Ta3V4 (space group I4/mmm); PBEsol; heat of formation: 0.0 eV/atom
MnCuNaTeSe (space group P3m1); PBEsol; heat of formation: -0.4 eV/atom
Ni-Cu-Sn compound Ni2CuSn (space group Amm2); PBEsol; heat of formation: -0.2 eV/atom
K2PbAs2 (space group Ibam); PBEsol; heat of formation: -0.2 eV/atom
C8H6Te2 (space group P21/c); rVV10; heat of formation: 0.2 eV/atom
Sr2HfBiO6 (space group P21/c); PBEsol; heat of formation: -2.7 eV/atom
chromium boride CrB3 (space group R-3m); PBEsol (remark: doubtful: it includes the strain energy of another functional's geometry); heat of formation: -0.3 eV/atom
InNa2BS4 (space group I-4); r2SCAN; heat of formation: -0.9 eV/atom
lead mercury telluride PbHg3Te4 (space group I-42m); HSE06; heat of formation: -0.2 eV/atom
ordered Ge0.875Si0.125 (space group P-4m2); LAK; heat of formation: 0.0 eV/atom
Y-Pd-Mn-Al compound Y2PdMn3Al4 (space group P-4m2); PET-OMat-S (machine-learned potential) (remark: doubtful: it relaxed to a cell whose proportions differ from the given one's by over 8%); heat of formation: -0.3 eV/atom
Mg2Pd2TeSeO12 (space group C2); HSE06; heat of formation: -1.1 eV/atom
platinum nickel telluride Pt3NiTe8 (space group R-3m); OFR2 (remark: doubtful: it includes the strain energy of another functional's geometry); heat of formation: -0.3 eV/atom
BaAuSn (space group Pmmm); r2SCAN (remark: doubtful: it includes the strain energy of another functional's geometry); heat of formation: -0.7 eV/atom
Ti-W-Co compound Ti4WCo (space group Cmmm); r2SCAN; heat of formation: 0.0 eV/atom
Mg-Pt-Pd-Ag compound Mg4PtPd2Ag (space group R-3m); r2SCAN; heat of formation: -0.6 eV/atom
HfSn3SSe7 (space group Cm); mBEEF (remark: doubtful: it includes the strain energy of another functional's geometry); heat of formation: -0.6 eV/atom
Ag2ZnSiSSe3 (space group Cm), Cm order with 50% unlike pairs; PBEsol; heat of formation: -0.4 eV/atom
NbTiMoSe6 (space group P3m1); HSE06 (remark: doubtful: it includes the strain energy of another functional's geometry); heat of formation: -0.9 eV/atom
Hf2TiGe (space group Cmcm); PBEsol; heat of formation: -0.3 eV/atom
Fe-Ir-Mn-Ga compound FeIrMnGa (space group F-43m); r2SCAN; heat of formation: -0.3 eV/atom
cadmium lead telluride Cd4PbTe5 (space group R-3m); LDA (remark: doubtful: it includes the strain energy of another functional's geometry); heat of formation: -0.3 eV/atom
Ge2Sn7C3 (space group Cm); N12 (remark: doubtful: it includes the strain energy of another functional's geometry); heat of formation: 0.6 eV/atom
CaZrO3 (space group P4/mbm); HSE06; heat of formation: -3.4 eV/atom [experiment: CaZrO3 (Pnma): formation enthalpy -1767 kJ/mol (298 K, Kubaschewski's thermochemical tables)]
mercury zinc telluride HgZn5Te6 (space group P3m1); LDA (remark: doubtful: it includes the strain energy of another functional's geometry); heat of formation: -0.2 eV/atom
indium tin fluoride In2SnF6 (space group C2/m); PBEsol; heat of formation: -2.1 eV/atom
Co-Cu-Sn compound CoCuSn3 (space group P63mc); SCAN+rVV10 (remark: doubtful: it includes the strain energy of another functional's geometry); heat of formation: 0.0 eV/atom
titanium tantalum molybdenum oxide TiTaMo2O6 (space group R3); r2SCAN (remark: doubtful: a missing or small moment may come from starting with too little spin, or none); heat of formation: -2.3 eV/atom
titanium tin oxide TiSn2O6 (space group P-31c); PBEsol; heat of formation: -2.1 eV/atom
WSnSSe3 (space group Pm); HSE06 (remark: doubtful: it includes the strain energy of another functional's geometry); heat of formation: -0.3 eV/atom
M'-TaGdO4; SCAN+rVV10 (remark: doubtful: it includes the strain energy of another functional's geometry); heat of formation: -3.6 eV/atom
hafnium titanium manganese germanide HfTiMn3Ge4 (space group Fmm2); BEEF-vdW (remark: doubtful: it includes the strain energy of another functional's geometry); heat of formation: -0.3 eV/atom